Task: estimate the LAK result for AuTlSe2 (I-4m2) (-1% biaxial strain in the (001) plane).
Answer: density of states N(E) averaged over approximately E_F ± 0.2 eV 0.704 states/eV per atom and average v_F 3.933 10⁵ m/s

Task: estimate the revPBE result for PtNiSi2 (Pmn21) (+0.8% biaxial strain in the (100) plane).
Answer: density of states N(E) averaged over approximately E_F ± 0.2 eV 0.312 states/eV per atom

Task: estimate the r2SCAN+rVV10 result for MoTaS4 (P-6m2) (at 1 GPa).
Answer: density of states N(E) averaged over approximately E_F ± 0.2 eV 0.374 states/eV per atom

Q: What does PBE+rVV10L give for NiAs-type MoN (P63/mmc) (+1.5% biaxial strain in the (0001) plane)?
A: The density of states N(E) averaged over approximately E_F ± 0.2 eV is 0.488 states/eV per atom, the average v_F is 6.731 10⁵ m/s, the total energy per atom referenced to zero strain is 8.760 meV atom⁻¹ and the mean in-plane stress σ_∥ (positive = tensile) is 9.390 GPa.

Q: What does PBE give for TaMo2 (Fmmm, No. 69) (-0.75% (001) biaxial strain)?
A: The density of states N(E) averaged over approximately E_F ± 0.2 eV is 0.529 states/eV per atom, the total energy per atom referenced to zero strain is 2.249 meV atom⁻¹ and the mean in-plane stress σ_∥ (positive = tensile) is -2.853 GPa.

Task: estimate the PBEsol result for MnFe2 (P-3m1).
Answer: density of states N(E) averaged over approximately E_F ± 0.2 eV 1.185 states/eV per atom, spin polarization near the Fermi level 52.37 % and largest on-site spin moment 2.094 Bohr magnetons

Q: What does PBEsol give for dhcp Pd?
A: The density of states N(E) averaged over approximately E_F ± 0.2 eV is 2.194 states/eV per atom.

Q: What does optB86b-vdW give for IrBC (P63mc, No. 186)?
A: The density of states N(E) averaged over approximately E_F ± 0.2 eV is 0.436 states/eV per atom.

Task: estimate the vdW-DF-cx result for Ni3Ag3Sn2 (P4mm, No. 99) (sheared by +3% between the [110] and [001] axes).
Answer: density of states N(E) averaged over approximately E_F ± 0.2 eV 0.616 states/eV per atom, total energy per atom referenced to zero strain 2.328 meV atom⁻¹ and shear stress τ 1.610 GPa

Q: What does PBE give for Ga3BP3Sb (Pmm2) (remark: doubtful)?
A: The density of states N(E) averaged over approximately E_F ± 0.2 eV is 0.071 states/eV per atom.

Task: estimate the RPBE result for ZrNbN2 (P4/mmm, No. 123).
Answer: density of states N(E) averaged over approximately E_F ± 0.2 eV 0.469 states/eV per atom and average v_F 7.859 10⁵ m/s

Task: estimate the PBEsol result for Ru3Pt (P-6m2, No. 187) (-1.5% (0001) biaxial strain).
Answer: density of states N(E) averaged over approximately E_F ± 0.2 eV 1.027 states/eV per atom, total energy per atom referenced to zero strain 12.90 meV atom⁻¹ and mean in-plane stress σ_∥ (positive = tensile) -10.22 GPa

Q: What does optB88-vdW give for In2PN (P4/mmm, No. 123)?
A: The density of states N(E) averaged over approximately E_F ± 0.2 eV is 0.452 states/eV per atom and the average v_F is 4.748 10⁵ m/s.

Q: What does PBE give for a sheet of SnSSe (on the lattice of WSSe)?
A: The density of states N(E) averaged over approximately E_F ± 0.2 eV is 0.651 states/eV per atom.

Task: estimate the r2SCAN result for B2 SnTe.
Answer: density of states N(E) averaged over approximately E_F ± 0.2 eV 0.615 states/eV per atom, average v_F 7.611 10⁵ m/s, modulus of rigidity (Hill average) 9.27 GPa, Young's modulus (Voigt–Reuss–Hill average) 25.90 GPa, ΔE relative to the B1 phase 307.3 meV atom⁻¹ and ν (Hill average) 0.397
As measured, SnTe (Fm-3m) has a shear modulus of 19.7 GPa (ultrasonic pulse echo), a Young's modulus of 51.2 GPa (ultrasonic pulse echo) and a Poisson's ratio of 0.267 (isotropic average of measured elastic constants).

Task: estimate the LDA result for MgAu2PbSn2 (R3m).
Answer: density of states N(E) averaged over approximately E_F ± 0.2 eV 0.409 states/eV per atom

Q: What does PW91 give for VSi3 (Pm-3n, No. 223)?
A: The density of states N(E) averaged over approximately E_F ± 0.2 eV is 0.545 states/eV per atom and the largest on-site spin moment is 1.080 Bohr magnetons.

Task: estimate the PBE result for Co2HfSi2 (I4/mmm, No. 139).
Answer: density of states N(E) averaged over approximately E_F ± 0.2 eV 0.492 states/eV per atom

Task: estimate the r2SCAN result for PbHgTe2 (R-3m, No. 166) (under an applied pressure of 2 GPa).
Answer: density of states N(E) averaged over approximately E_F ± 0.2 eV 0.317 states/eV per atom and average v_F 6.652 10⁵ m/s

Q: What does SCAN give for Au3Pd4Sn2 (P-3m1, No. 164) (remark: doubtful)?
A: The density of states N(E) averaged over approximately E_F ± 0.2 eV is 0.687 states/eV per atom.

Q: What does PBE give for La2Au4AgIn (R-3m, No. 166)?
A: The density of states N(E) averaged over approximately E_F ± 0.2 eV is 0.521 states/eV per atom.

Task: estimate the PBEsol result for Ti2NbN3 (P-3m1, No. 164) (+2.4% (0001) biaxial strain).
Answer: density of states N(E) averaged over approximately E_F ± 0.2 eV 0.481 states/eV per atom

Task: estimate the SCAN result for GaSbPAs (R3m, No. 160) (cell parameters taken from GaAlPAs).
Answer: density of states N(E) averaged over approximately E_F ± 0.2 eV 0.473 states/eV per atom and average v_F 7.927 10⁵ m/s

Task: estimate the r2SCAN result for Li2AuSb (F-43m, No. 216).
Answer: density of states N(E) averaged over approximately E_F ± 0.2 eV 0.053 states/eV per atom

Q: What does r2SCAN give for MnSiSb2 (P3m1, No. 156) (-1.5% (0001) biaxial strain)?
A: The density of states N(E) averaged over approximately E_F ± 0.2 eV is 0.373 states/eV per atom, the average v_F is 5.127 10⁵ m/s, the spin polarization near the Fermi level is -32.12 % and the largest on-site spin moment is 3.732 Bohr magnetons.

Task: estimate the PW91 result for RhFe (Pm-3m) (on the lattice of CoFe).
Answer: density of states N(E) averaged over approximately E_F ± 0.2 eV 1.461 states/eV per atom, average v_F 3.642 10⁵ m/s, spin polarization near the Fermi level -27.15 % and largest on-site spin moment 2.459 Bohr magnetons
Measurements on unstrained RhFe (Pm-3m) find an ordered moment of 3.3 μB (for Fe, in the antiferromagnetic phase, by neutron diffraction).

Q: What does PBEsol give for TiPt3Si3Ge (Pm, No. 6) (-2% [010] uniaxial strain)?
A: The density of states N(E) averaged over approximately E_F ± 0.2 eV is 0.577 states/eV per atom.

Q: What does PBE give for Heusler MnNi2Sb (Fm-3m, No. 225)?
A: The density of states N(E) averaged over approximately E_F ± 0.2 eV is 0.577 states/eV per atom, the average v_F is 4.386 10⁵ m/s, the spin polarization near the Fermi level is -9.78 % and the largest on-site spin moment is 3.477 Bohr magnetons.

Q: What does PBE give for Co2Ni2GeSi3 (Pm, No. 6) ((001) plane strained biaxially by +3%, remaining dimensions unchanged)?
A: The density of states N(E) averaged over approximately E_F ± 0.2 eV is 0.406 states/eV per atom, the total energy per atom referenced to zero strain is 25.67 meV atom⁻¹ and the mean in-plane stress σ_∥ (positive = tensile) is 10.35 GPa.

Task: estimate the r2SCAN+rVV10 result for In4S3Te3 (C2/m, No. 12) (+1% (100) biaxial strain).
Answer: density of states N(E) averaged over approximately E_F ± 0.2 eV 0.104 states/eV per atom, total energy per atom referenced to zero strain 1.619 meV atom⁻¹ and mean in-plane stress σ_∥ (positive = tensile) 0.947 GPa

Task: estimate the PBE result for CoNi2Cu (P2/m) (-0.8% uniaxial strain along [010]).
Answer: density of states N(E) averaged over approximately E_F ± 0.2 eV 1.273 states/eV per atom, average v_F 2.449 10⁵ m/s, spin polarization near the Fermi level -71.54 % and largest on-site spin moment 1.675 Bohr magnetons

Q: What does PBEsol give for PdAu7 (Cmmm, No. 65) (-3% strain along the [100] axis, no transverse cell relaxation)?
A: The density of states N(E) averaged over approximately E_F ± 0.2 eV is 0.318 states/eV per atom and the uniaxial stress (+ tensile, − compressive) is -7.665 GPa.